DFT results

1. Ta2LaNaO6 (Fm-3m, cubic): GGA-PBEsol volume 13 Å³/atom
2. Hg4ZnSeTe4 (I-4m2), +1% biaxial strain in the (001) plane: GGA-PBEsol volume 32 Å³/atom
3. Hf3Sb4 (I4/mmm, tetragonal): r2SCAN meta-GGA volume 23 Å³/atom
4. AuK2 (P6/mmm, hexagonal): HSE06 hybrid DFT volume 36 Å³/atom
5. Al4CuIr5 (P4/mmm, tetragonal), under biaxial strain of -0.5% in the (001) plane: r2SCAN meta-GGA volume 13 Å³/atom
6. Rh2FeGe (Fm-3m, cubic): GGA-PBEsol volume 13 Å³/atom
7. Sn3P4 (P-43m, cubic), under biaxial strain of -0.8% in the (111) plane: PET-OMAD-S+D3(BJ) (machine-learned potential) volume 23 Å³/atom
8. GaSc2Sb (Cmcm, orthorhombic), -1.2% uniaxial strain parallel to [001]: HSEsol volume 22 Å³/atom
9. In2Te3 (diindium tritelluride) (Cmc21, orthorhombic): r2SCAN+D3(BJ) volume 34 Å³/atom [experimental value: In2Te3 (F-43m): volume = 35.18 Å³/atom (diffraction)]
10. Ag3Rb2KO6 (P2/m, monoclinic): GGA-PBEsol volume 17 Å³/atom
11. SnY3Mg2 (P-3m1, trigonal), under biaxial strain of +1.2% in the (0001) plane: r2SCAN meta-GGA volume 27 Å³/atom
12. Al2Pt2LaLi (P-3m1, trigonal): PET-MAD-S 1.6 (machine-learned potential) volume 19 Å³/atom
13. Eu2O2Te (P-3m1): GGA-PBEsol volume 20 Å³/atom [experimental value: Eu2O2Te (I4/mmm): volume = 19.88 Å³/atom (diffraction)]
14. Fe2Co3Ge (P-3m1): BEEF-vdW volume 12 Å³/atom
15. β-yttrium sulfide fluoride: SevenNet-0 (machine-learned potential) volume 20 Å³/atom [experimental value: volume = 19.75 Å³/atom (diffraction)]
16. GaAlNb2Zr2 (P4mm, tetragonal): r2SCAN meta-GGA volume 19 Å³/atom
17. SrCaMn8As4 (P2/m): MACE-MPA-0 (machine-learned potential) volume 16 Å³/atom
18. SnNiBaGe2 (I4mm, tetragonal): GGA-PBEsol volume 21 Å³/atom
19. NiZr3 (Pm-3n, cubic): GGA-PBEsol volume 19 Å³/atom
20. KLi2ICl2 (I-42m, tetragonal): r2SCAN meta-GGA volume 27 Å³/atom
21. SrCs2Se2O8 (R-3m, rhombohedral): DFT-LDA volume 17 Å³/atom
22. MnAlGe (manganese aluminum germanide) (Pmmn, orthorhombic), ↑↑ spin arrangement: r2SCAN meta-GGA (remark: doubtful) volume 15 Å³/atom [experimental value: MnAlGe (P4/nmm): volume = 15.15 Å³/atom (diffraction)]
23. Mn5Si3 (P63/mcm), +0.5% biaxial strain in the (0001) plane: PET-MAD-S 1.6 (machine-learned potential) volume 11 Å³/atom [experimental value: unstrained Mn5Si3 (P63/mcm): volume = 12.38 Å³/atom (diffraction)]
24. NiPtGeSi (Pm, monoclinic): BLYP volume 16 Å³/atom
25. YBrClI (P-1): rVV10 volume 31 Å³/atom
26. Al6Cu3Ni2Co (Pm, monoclinic): PET-OMat-S (machine-learned potential) volume 13 Å³/atom
27. CuThPO (P4/nmm, tetragonal), under biaxial strain of -2% in the (110) plane: GAM volume 15 Å³/atom
28. CoPtFe5Mn (Amm2, orthorhombic): GAM volume 13 Å³/atom
29. SnZn2SiSb4 (I-4, tetragonal): SCAN0 volume 29 Å³/atom
30. Cs2InCl5 (P4/mmm), +0.5% uniaxial strain along [100]: PET-OMat-S (machine-learned potential) volume 38 Å³/atom
31. CdSr3O4 (Pm-3m, cubic): GGA-PBEsol volume 16 Å³/atom
32. AgPt6Zr (Amm2, orthorhombic): EAM (force field) volume 16 Å³/atom